DFT results

compound  symmetry  case  functional  remark  result  measured
hexagonal La2O3  -  -  r²SCAN  -  theoretical E_P at the smallest direct gap 0.10 eV  -
titanium tungsten selenide TiWSe  No. 129  -  r²SCAN  -  magnetic moment per atom 0.00 μ_B/atom  -
sodium osmium oxide Na2OsO4  No. 189  -  r2SCANh  without LO-TO splitting  highest optical phonon frequency at Γ 880 cm-1  -
orthorhombic perovskite RuCaO3  -  -  r²SCAN  -  magnetic moment per atom 0.40 μ_B/atom  -
MgAlBO4  Pnma  -  an optimally tuned hybrid  -  theoretical bandgap energy 10.23 eV  -
intermetallic Hg3Pb4  No. 8  -  r²SCAN  -  magnetic moment per atom 0.00 μ_B/atom  -
PbSb2Te4  No. 166  temperature: 600, bands: hse06, carriers: holes, doping: 19  strained cells' levels (r2SCAN, without spin-orbit coupling)  -  valence-band deformation potential 5.5 eV  -
CuZn2InSe4  I-42m  temperature: 600, bands: hse06, carriers: holes, doping: 19  strained cells' stresses (r2SCAN)  -  AMSET input longitudinal modulus 99 GPa  -
intermetallic TiNiGa  No. 189  -  r2SCAN+rVV10  -  mean atomic volume 13.5 Å³/atom  volume = 14.08 Å³/atom (diffraction)
chalcopyrite SnBeAs2  No. 122  -  r²SCAN  -  shear modulus 47 GPa; elastic modulus 114 GPa  -
Hf3Ni4Ge4  Immm  -  the Boltzmann equation for a metal (on r2SCAN's electron-phonon coupling, with PBEsol's spin-orbit correction)  -  electron MFP at room temperature (r²SCAN, incl. SOC correction if any) 11.8 nm; intrinsic (phonon-limited) resistivity ρ at room temperature 45.50 μΩ-cm; r2SCAN square-wire resistivity ρ (w = 8 nm, T = 300 K, any SOC correction included) 54.8 μΩ-cm; τ_Drude (300 K, r2SCAN, SOC-corrected where applicable) 24.2 fs; resistivity anisotropy ρ_max/ρ_min (r2SCAN, with any spin-orbit correction) 5.27; r2SCAN electron-phonon resistivity at room temperature in the lowest-resistivity direction, including any SOC correction 28.48 μΩ-cm  -
SrGe4O9  No. 150  -  r²SCAN  -  magnetic moment per atom 0.00 μ_B/atom  -
intermetallic V3Mn4Al  No. 47  -  r2SCAN+rVV10  -  shear modulus 85 GPa; elastic modulus 199 GPa  -
SrIn2As2  P2/m  -  AMSET without the carriers' screening of phonons (r2SCAN's bands fitted to HSE06's, with spin-orbit coupling)  -  μ_e (AMSET, 600 K) 215 cm²/Vs; AMSET power factor at 600 K and optimal electron doping 6.4 μW/(cm K²); n-type Seebeck coefficient S (10¹⁹ cm⁻³, 600 K, AMSET) -158 μV/K; zT_max (n-type, 600 K, assumed κ_lat) 0.30; AMSET electron mobility along the second-best axis at 600 K 256 cm²/Vs; intrinsic electron–polar-phonon scattering rate at 600 K 52.9 per ps  -
Gd3CuO6  P-1  temperature: 300  Boltzmann equation in r2SCAN+U  -  mode-averaged phonon linewidth normalized by frequency at room temperature in r2SCAN with a Hubbard U correction 2.6 %; relative contribution of phonon coherences to the lattice thermal conductivity at room temperature (BTE, r2SCAN+U) 12.89 %  -
potassium tantalum oxide K2Ta15O32  No. 2  -  r²SCAN  -  formation energy per atom -2.92 eV atom⁻¹  -
double perovskite WMgLaNaO6  No. 12  -  HSE06, on the structure from r2SCAN  -  high-frequency dielectric constant (HSE06) 3.88  -
SmFeAl4  Pmma  -  r²SCAN  -  formation energy per atom -0.40 eV atom⁻¹  -
intermetallic LaY5Cu4(310)  No. 83  -  r²SCAN  -  WF 3.19 eV  -
HgAg2GeSeS3  No. 8  -  r²SCAN  -  electron-phonon coupling strength calculated with r2SCAN at a hole concentration of 0.1 per atom 0.47; Allen–Dynes log-average phonon frequency (0.1 holes/atom, r2SCAN) 6.7 meV; anisotropic T_c at a doping of 0.1 holes per atom (r2SCAN) 0.7 K; r2SCAN-calculated critical temperature for superconductivity at a hole doping level of 0.1 per atom 0.6 K  -
intermetallic Ti4Ga5Al  No. 83  spin-orbit: if heavy  phonons alone in r2SCAN, at 300 K  -  ρ_ph(300 K) from r2SCAN with any SOC correction 26.62 μΩ-cm; electron MFP at room temperature (r²SCAN, incl. SOC correction if any) 6.0 nm  -
manganese nickel arsenide MnNi6As  No. 123  -  Meep, on r2SCAN  -  WGP extinction ratio at 193 nm 17.6 dB; wire grid polarizer transmission (193 nm) 28 %  -
In2TeSe  No. 160  -  r2SCAN+rVV10  -  calculated density 5.56 g/cm³; ΔE vs. competing phases 19 meV per atom; atomization energy per atom 3.15 eV atom⁻¹  -
SrBa2TeO6  No. 148  -  r2SCAN with the gap of HSE06, with independent particles  -  extinction coefficient κ of the film at a wavelength of 532 nm 0.00; 532 nm refractive index (RI) of the film 1.90  -
MgAl2  Fd-3m  spin-orbit: if heavy  linear response in r2SCAN  -  electron-phonon mass enhancement parameter λ 0.42  -
niobium nickel silicide Nb3Ni2Si  No. 227  -  GGA-PBEsol  -  formation energy per atom -0.45 eV atom⁻¹  -
intermetallic HfBe2  No. 191  -  r²SCAN  -  bulk modulus B 131 GPa  -
LaYMg4  F-43m  -  r²SCAN  -  formation energy per atom -0.13 eV atom⁻¹  -
KIn5S8  C2/m  -  HSE  -  theoretical direct band gap 2.51 eV  -
Ca3SnSe4  P4/mmm  -  optB86b-vdW  -  magnetic moment per atom 0.00 μ_B/atom  -
Ce6HoO12  R-3  (0001) surface  r²SCAN  -  E_surf 0.82 J m⁻²  -
holmium tin nitride Ho3SnN  No. 221  -  GGA-PBEsol  -  calculated density 10.02 g/cm³; ΔE vs. competing phases 0 meV per atom; electronic DOS g(E_F) 0.53 per eV per atom  -